Computed values

Pb$_{3}$C$_{2}$Ge (#119)
functional: LDA
lowest ω$_{opt}$(Γ) (< 0 if imaginary): 42.97 1/cm

2H-AlP, (11-20) biaxial strain, ε = -1.2%
functional: LDA
lowest ω$_{opt}$(Γ) (< 0 if imaginary): 95.02 1/cm

MnCd$_{3}$O$_{4}$ (#221)
functional: PET-OMat-S (machine-learned potential)
remark: not the ground state
lowest ω$_{opt}$(Γ) (< 0 if imaginary): 88.34 1/cm

ZrSiC2 (P63mc)
functional: MACE-MPA-0 (machine-learned potential)
lowest ω$_{opt}$(Γ) (< 0 if imaginary): -55.20 1/cm

C-type Lu$_{2}$Si$_{2}$O$_{7}$
functional: PBE
lowest ω$_{opt}$(Γ) (< 0 if imaginary): 87.70 1/cm

SbI$_{3}$, nanosheet, strained +0.8% along both in-plane axes
functional: r2SCAN
lowest ω$_{opt}$(Γ) (< 0 if imaginary): 22.18 1/cm

Ge3Hf3N8 (Pm)
functional: PET-OMat-S (machine-learned potential)
lowest ω$_{opt}$(Γ) (< 0 if imaginary): -50.50 1/cm

TiW (Cmme)
functional: EAM (force field)
lowest ω$_{opt}$(Γ) (< 0 if imaginary): 63.69 1/cm

SnSb$_{2}$Se$_{2}$Te$_{2}$ (#166)
functional: PET-OMat-S (machine-learned potential)
lowest ω$_{opt}$(Γ) (< 0 if imaginary): 35.74 1/cm

hexagonal Ag$_{2}$O, (0001) biaxial strain, ε = +1.5%
functional: r2SCAN
lowest ω$_{opt}$(Γ) (< 0 if imaginary): 129.6 1/cm

LiNiAl2 (Fm-3m), at 8 GPa
functional: LDA
lowest ω$_{opt}$(Γ) (< 0 if imaginary): 255.9 1/cm

orthorhombic tridymite (SiO2) (C2221), -2% biaxial strain in the (001) plane
functional: PBE
lowest ω$_{opt}$(Γ) (< 0 if imaginary): 39.12 1/cm

BiSbTe$_{3}$ (#160), (0001) biaxial strain, ε = -1.5%
functional: PBE+D3(BJ)
lowest ω$_{opt}$(Γ) (< 0 if imaginary): 46.54 1/cm

zinc-blende InN, (001) biaxial strain, ε = -2%
functional: PET-OMat-S (machine-learned potential)
lowest ω$_{opt}$(Γ) (< 0 if imaginary): 439.0 1/cm

In3BN4 (P3m1)
functional: PBE
lowest ω$_{opt}$(Γ) (< 0 if imaginary): -303.5 1/cm

Sn$_{5}$C$_{3}$Ge$_{2}$ (#156)
functional: PET-MAD-S 1.6 (machine-learned potential)
lowest ω$_{opt}$(Γ) (< 0 if imaginary): 28.16 1/cm

Li$_{3}$La (#225)
functional: PET-MAD-S 1.6 (machine-learned potential)
lowest ω$_{opt}$(Γ) (< 0 if imaginary): 215.2 1/cm

BO$_{2}$N, nanosheet
functional: rev-vdW-DF2
lowest ω$_{opt}$(Γ) (< 0 if imaginary): 200.5 1/cm

CdSnN$_{2}$ (#160)
functional: PET-OMAD-S (machine-learned potential)
lowest ω$_{opt}$(Γ) (< 0 if imaginary): 67.33 1/cm

BaSrHf2O6 (P4/mmm, #123)
functional: PBEsol
lowest ω$_{opt}$(Γ) (< 0 if imaginary): 37.68 1/cm
ε$_{∞}$ (isotropic average): 4.581
directionally averaged long-wavelength refractive index: 2.140
birefringence (n$_{e}$ − n$_{o}$): -0.001

In$_{3}$Ga$_{2}$P$_{3}$As$_{2}$ (#160), pressurized to 2 GPa
functional: PBEsol
lowest ω$_{opt}$(Γ) (< 0 if imaginary): 35.37 1/cm

cubic perovskite KMgF$_{3}$, (001) plane strained biaxially by +3.6%, remaining dimensions unchanged
functional: PBE
lowest ω$_{opt}$(Γ) (< 0 if imaginary): 115.3 1/cm
ε$_{∞}$ (isotropic average): 2.021
directionally averaged long-wavelength refractive index: 1.422
birefringence (n$_{e}$ − n$_{o}$): -0.004
expt.: unstrained KMgF3 (Pm-3m): refractive index 1.404 (powder, at 589 nm, grain immersion); unstrained KMgF3 (cubic perovskite, Pm-3m): electronic permittivity 2.04

NaLiSc$_{2}$Te$_{4}$ (#123)
functional: PBE
lowest ω$_{opt}$(Γ) (< 0 if imaginary): 20.77 1/cm

YRh$_{2}$Si$_{2}$ (#139), pressurized to 6 GPa
functional: PBEsol
lowest ω$_{opt}$(Γ) (< 0 if imaginary): 149.2 1/cm

ThSi (#194), +1.5% axial strain in the [0001] direction
functional: PET-OMat-S (machine-learned potential)
lowest ω$_{opt}$(Γ) (< 0 if imaginary): 65.81 1/cm

HgZnS$_{2}$ (#156), pressurized to 3 GPa
functional: MACE-MPA-0 (machine-learned potential)
lowest ω$_{opt}$(Γ) (< 0 if imaginary): 44.62 1/cm

HfSi$_{2}$C$_{3}$ (#156)
functional: PET-OMat-S (machine-learned potential)
lowest ω$_{opt}$(Γ) (< 0 if imaginary): 93.91 1/cm

WIr (#123)
functional: PET-MAD-S 1.6 (machine-learned potential)
lowest ω$_{opt}$(Γ) (< 0 if imaginary): 123.5 1/cm

LaScNb$_{2}$O$_{8}$ (#5)
functional: SevenNet-l3i5 (machine-learned potential)
lowest ω$_{opt}$(Γ) (< 0 if imaginary): 91.09 1/cm

CdZn4SSe4 (R3m)
functional: PET-OMAD-S (machine-learned potential)
lowest ω$_{opt}$(Γ) (< 0 if imaginary): 31.33 1/cm

KGdSn$_{2}$O$_{6}$ (#123)
functional: MACE-MPA-0 (machine-learned potential)
lowest ω$_{opt}$(Γ) (< 0 if imaginary): -98.30 1/cm

Sr$_{2}$TiPbO$_{6}$ (#123)
functional: PBE
lowest ω$_{opt}$(Γ) (< 0 if imaginary): -259.1 1/cm